We ran DFT-HSE06 on RbHgScF6 in Amm2 and found that its computed min. direct gap is 5.72 eV. We ran DFT-HSE06 on Pt4SeS3 in P-4m2 and found that its computed energy band gap is 1.58 eV. We ran r²SCAN+U on GdScWO₆ in P2₁ (remark: the magnetic order is undecided) and found that its magnetization M is 0.00 Bohr magnetons per atom. We ran DFT-r2SCAN on ThNiSi in P63/mmc and found that its mean atomic volume is 19.4 A^3/atom. We ran DFT-r2SCAN on SrCu₂S₂ in C2/m and found that its electronic contribution to the dielectric constant from r2SCAN is 5.91. We ran DFT-PBE on RbCaH₃ in Pm3̄m and found that its mean atomic volume is 18.7 A^3/atom. Experimentally, it has a volume of 18.80 Å³/atom (diffraction). We ran DFT-r2SCAN on Lu₂MgTiO₆ in P2₁/c and found that its mean atomic volume is 10.9 A^3/atom. We ran r²SCAN+rVV10 on RbCdAs in P6̄m2 and found that its average sound velocity v_m is 2.13 km s⁻¹, its longitudinal sound velocity along the fastest direction is 4.25 km s⁻¹, its speed of the slowest acoustic mode in its slowest direction is 1.58 km s⁻¹, its polycrystalline acoustic impedance is 16.2 MRayl and its κ_min (Cahill, 300 K) is 0.40 W/(m·K). When Ag₃Cr₂F₁₂ in C2/m is calculated with r²SCAN+U, the largest site-resolved magnetic moment is 2.22 μB, the net magnetization is 0.10 T and the ferromagnetic stabilization energy relative to the lowest competing magnetic order is 20 meV per magnetic atom. When TiAsSe in Immm is calculated with r²SCAN+rVV10, the magnetization M is 0.00 Bohr magnetons per atom. We ran DFT-r2SCAN on Eu₆Sn₂CF in Fm3̄m and found that its computed energy band gap is 0.00 eV. When CdV₂O₆ in Pm is calculated with r²SCAN+rVV10, the compression modulus is 45 GPa.